First-principles data

## Si2Se [Cmcm]
an optimally tuned hybrid with spin-orbit coupling results
calculated band gap: 0.90 eV

## PtVO3 [P-1, #2]
r2SCAN+U results
calculated band gap: 0.41 eV

## TlFe2Cl6 [C2/c]
hybrid DFT (HSE06) results
calculated band gap: 1.44 eV

## Mg3In2S6 [C2/m, #12]
hybrid DFT (HSE06) results
calculated band gap: 2.28 eV

## LiBi4Nb3O14 [C2/c]
evGW0 results
calculated band gap: 4.39 eV
measured: band gap 3.0 eV

## Pd5GeSb [P4/mmm, #123]
DFT (r2SCAN) results
calculated band gap: 0.00 eV

## PbUO4 [Pbcm, #57]
hybrid DFT (HSE06) results
calculated band gap: 3.14 eV

## SrY2F8 [C2/m, #12]
DD-RSH-CAM with spin-orbit coupling results
calculated band gap: 13.05 eV

## Cu2VO3(AsO4) [Cm]
r2SCAN+U results
calculated band gap: 2.16 eV

## half-Heusler LiAlSi
hybrid DFT (HSE06) results
calculated band gap: 0.48 eV

## zeta-Nb2O5
DD-r2SCANH with spin-orbit coupling results
calculated band gap: 4.51 eV
measured: Nb2O5 (U3O8 type): band gap 3.3 eV

## ScCo3B2 [P6/mmm]
DFT (r2SCAN) results
calculated band gap: 0.00 eV

## Cu2MgGeSe4 [I-42m, #121]
hybrid DFT (HSE06) results
calculated band gap: 1.25 eV

## Bi2Sb2S3 [R-3m]
HSE06+D3 results
remark: without spin-orbit coupling
calculated band gap: 0.00 eV

## Cd6GeO8 [Fm-3m]
hybrid DFT (HSE06) results
calculated band gap: 1.43 eV

## Mg2Zr5O12 [P-1, #2]
hybrid DFT (HSE06) results
calculated band gap: 5.70 eV

## chalcopyrite AgGaTe2
HSE06 with spin-orbit coupling results
calculated band gap: 1.00 eV
measured: band gap 1.36 eV

## Cs3Au4 [Immm]
DFT (r2SCAN) results
calculated band gap: 0.00 eV

## In2SnSe [I-42d, #122]
DFT (r2SCAN) results
calculated band gap: 0.00 eV

## SmAuAs2 [Pnma]
DFT (r2SCAN) results
remark: 4f levels left out
calculated band gap: 0.00 eV

## Sc4Ga4O11 [P1, #1]
DD-r2SCANH with spin-orbit coupling results
calculated band gap: 3.37 eV

## Cu2ZnSnTe3Se [P1, #1]
hybrid DFT (HSE06) results
calculated band gap: 0.78 eV

## Na2CrF4 [P21/c, #14]
hybrid DFT (HSE06) results
calculated band gap: 3.57 eV

## LaAsO4 [I41/amd, #141]
DD-r2SCANH with spin-orbit coupling results
calculated band gap: 7.72 eV

## T′-phase Pr2CuO4
r2SCAN+U results
remark: 4f levels left out
calculated band gap: 0.76 eV

## Li2B3O4F3 [P212121, #19]
hybrid DFT (HSE06) results
calculated band gap: 8.58 eV

## CuCo4InTe8 [F-43m, #216]
hybrid DFT (HSE06) results
remark: without spin-orbit coupling
calculated band gap: 0.28 eV

## chalcopyrite-type BeSiP2
hybrid DFT (HSE06) results
calculated band gap: 1.85 eV

## AgZn2InTe4 [I-42m, #121]
hybrid DFT (HSE06) results
calculated band gap: 1.52 eV

## BaAu3Bi3 [P63/m, #176]
r2SCAN+rVV10 results
calculated band gap: 0.00 eV

## RbBiO2 [C2/c, #15]
DFT (r2SCAN) results
calculated band gap: 2.43 eV

## β-MnO2 [P42/mnm]
hybrid DFT (HSE06) results
calculated band gap: 2.15 eV
measured: band gap 0.26 eV (β)